Computed values

compound & symmetry & system & method & remark & result & experiment \\
\hline
rhombohedral SbTe4 & #166 & - & DFT (r2SCAN) & - & transport spin polarization (negative if minority spins dominate) 0.00 %; ħω_p (minimum over directions) 6.73 eV; largest principal plasma frequency 7.82 eV; ρ0λ 10.6 10⁻¹⁶ Ω m²; ρλ along the best axis 9.8 10⁻¹⁶ Ω m²; resistivity scaling figure of merit ρ0 × λ (worst axis) 12.6 10⁻¹⁶ Ω m² & - \\
ZnIn6As4Se4 & F-43m & - & r²SCAN+rVV10 & - & magnetic moment 0.00 μ_B/atom & - \\
Co3RhO6 & R3 & temperature: 300 & Boltzmann equation in the hybrid HSE06 & - & average lattice thermal conductivity at 300 K (HSE06) 71.0 W/m·K; smallest eigenvalue of κ_lat (HSE06, phonon BTE, T = 300 K) 68.42 W/m·K; ratio of maximum to minimum directional lattice thermal conductivity at 300 K from the Boltzmann transport equation with HSE06 1.11; HSE06-BTE average phonon linewidth normalized by frequency at 300 K 0.33 %; κC/(κP + κC) at 300 K (phonon BTE, HSE06) 0.17 % & - \\
cubic BiIrTe(211) surface & #198 & - & r²SCAN+rVV10 & may be polar & surface energy 1.36 J m⁻² & - \\
trigonal Ge2SbAsSe2 & #156 & - & r²SCAN+rVV10 & - & theoretical density 5.64 g/cm³; E_coh 3.37 eV atom⁻¹ & - \\
orthorhombic Cs2MnFe3As4 & #21 & - & DFT (r2SCAN) & - & theoretical density 5.24 g/cm³; E_coh 3.47 eV atom⁻¹; DOS at EF 0.185 per eV per atom & - \\
BaLa4Si3O13 & P63 & - & DFT (r2SCAN) & - & calculated band gap 5.17 eV & - \\
KNbO2 & P-6m2 & - & hybrid DFT (HSE06) & - & calculated minimum direct energy gap 2.31 eV; calculated energy gap including spin-orbit interaction 1.81 eV & - \\
monoclinic ZrPo3(001) surface & #11 & - & r²SCAN+rVV10 & - & E_vac − EF 4.76 eV & - \\
orthorhombic RbGdTi2O6 & #36 & - & hybrid DFT (HSE06) & - & cell volume per atom 12.8 Å^3/atom & - \\
GeOsSe & Pmn21 & (110) surface & r²SCAN+rVV10 & - & ionization energy 4.97 eV & - \\
cubic Pa4Ru7As6 & #229 & - & Meep, on r²SCAN & - & wire-grid polarizer extinction ratio at 365 nm 38.9 dB; TM transmittance of the wire-grid polarizer at 365 nm 64 % & - \\
cubic NaBaNb2O6 & #225 & - & DFT (r2SCAN) & - & theoretical density 5.61 g/cm³; energy relative to the most stable decomposition products -6 meV per atom; E_coh 6.23 eV atom⁻¹; DOS at EF 0.18 per eV per atom & - \\
tetragonal AlBP2 & #122 & carriers: electrons & PBEsol, with HSE06's band energies & - & μe (best axis, full e–ph matrix elements) 1300 cm²/(V s); μe ⊥ c (tetragonal, trigonal or hexagonal) 1300 cm²/(V s); μe ∥ c in a uniaxial crystal 450 cm²/(V s); weighted electron mobility μ(m*_DOS/me)^(3/2) 210 cm²/(V s); electron transport relaxation time τe 190 fs; thermopower magnitude at an electron density of 10¹⁸ cm⁻³ from the same model 310 uV/K & - \\
orthorhombic TlAgZn2As2S6(011) surface & #23 & - & DFT (r2SCAN) & - & surface energy 0.37 J m⁻² & - \\
monoclinic PtIrTeSe3 & #10 & - & DFT (r2SCAN) & - & cell volume per atom 22.9 Å^3/atom & - \\
delafossite silver gallate & #166 & carriers: electrons & PBEsol, with HSE06's band energies & - & μe (best axis, full e–ph matrix elements) 450 cm²/(V s); μe ⊥ c (tetragonal, trigonal or hexagonal) 240 cm²/(V s); electron mobility μe in the [001] direction 450 cm²/(V s); weighted electron mobility μ(m*_DOS/me)^(3/2) 73 cm²/(V s); electron transport relaxation time τe 66 fs; thermopower magnitude at an electron density of 10¹⁸ cm⁻³ from the same model 320 uV/K & - \\
cubic Cu10Si3 & #215 & - & DFT (r2SCAN) & - & shear modulus of elasticity 66 GPa; tensile modulus 173 GPa & - \\
KInSb4 & Fdd2 & - & DFT (r2SCAN) & - & magnetic moment 0.00 μ_B/atom & - \\
cubic Ca3CdO & #221 & spin-orbit: if heavy & r²SCAN with the coupling to phonons & - & Sommerfeld coefficient γ (r2SCAN, SOC-corrected where applicable) 7.37 mJ/(mol K²) & - \\
Ca2PbTi2Ta2O12 & P1 & - & r²SCAN with the gap of HSE06, with independent particles & - & thin-film extinction coefficient (k) at λ = 365 nm 0.00; film refractive index at 365 nm 2.50 & - \\
orthorhombic aluminium orthovanadate & #74 & carriers: holes & a model fitted to full electron-phonon transport (PBEsol, on bands fitted to HSE06's) & - & optimal orientation-averaged p-type S²σ from a model fitted to full e-ph matrix elements 4.9 μW/(cm K²) & - \\
orthorhombic red copper oxide & #64 & - & r²SCAN+U & - & cell volume per atom 12.5 Å^3/atom & Cu2O (Pn-3m): volume 12.96 Å³/atom (diffraction) \\
tetragonal Hf2TiIr3Bi2Sb & #119 & - & r²SCAN with the gap of HSE06, with independent particles & - & thin-film extinction coefficient (k) at λ = 365 nm 2.62; film refractive index at 365 nm 4.12 & - \\